α-YAl3: calculated and measured properties

### Lattice constant a
| source | value | notes |
|---|---|---|
| lab | 6.299 Å | hexagonal, low-temperature |
| lab | 6.276 Å | - |
| vdW-DF3-opt2 | 6.283 Å | calculated |
| r²SCAN+rVV10 | 6.267 Å | calculated |
| SCAN | 6.302 Å | calculated |
| r²SCANh | 6.263 Å | calculated |
| r2SCAN | 6.301 Å | calculated |
| rev-vdW-DF2 | 6.293 Å | calculated |
| MS2 | 6.284 Å | calculated |
| revPBE | 6.327 Å | calculated |
| PBE | 6.286 Å | calculated |
| PBE0 | 6.257 Å | calculated |
| PBEsol | 6.23 Å | calculated |
| HSE06 | 6.215 Å | calculated |
| LDA | 6.15 Å | calculated |
| RPBE | 6.341 Å | calculated |

### Lattice constant c
| source | value | notes |
|---|---|---|
| lab | 4.582 Å | - |
| lab | 4.584 Å | hexagonal, low-temperature |
| SCAN | 4.54 Å | calculated |
| PBE+D3 | 4.579 Å | calculated |
| r²SCAN0 | 4.617 Å | calculated |
| PBEsol | 4.565 Å | calculated |
| PBE | 4.573 Å | calculated |
| r2SCAN | 4.558 Å | calculated |
| LDA | 4.557 Å | calculated |
| revTPSS | 4.555 Å | calculated |
| PBE0 | 4.625 Å | calculated |
| optB86b-vdW | 4.562 Å | calculated |
| rev-vdW-DF2 | 4.562 Å | calculated |
| vdW-DF2 | 4.591 Å | calculated |
| revPBE | 4.643 Å | calculated |
| HSE06 | 4.633 Å | calculated |

### Formation energy
| source | value | notes |
|---|---|---|
| lab | -185.6 kJ/mol, or -0.4809 eV/atom | formation enthalpy, Calvet calorimetry |
| RPA, on the r²SCAN structure | -0.48 eV/atom | calculated |
| revPBE+D3 | -0.441 eV/atom | calculated |
| PBE | -0.444 eV/atom | calculated |
| HSE06 | -0.488 eV/atom | calculated |
| SCAN | -0.463 eV/atom | calculated |
| revTPSS | -0.453 eV/atom | calculated |
| optB86b-vdW | -0.465 eV/atom | calculated |
| r2SCAN | -0.468 eV/atom | calculated |
| LAK | -0.452 eV/atom | calculated |
| LDA | -0.469 eV/atom | calculated |
| r²SCAN+D3 | -0.469 eV/atom | calculated |
| PBEsol | -0.456 eV/atom | calculated |
| r²SCANh | -0.483 eV/atom | calculated |
| PBE0 | -0.503 eV/atom | calculated |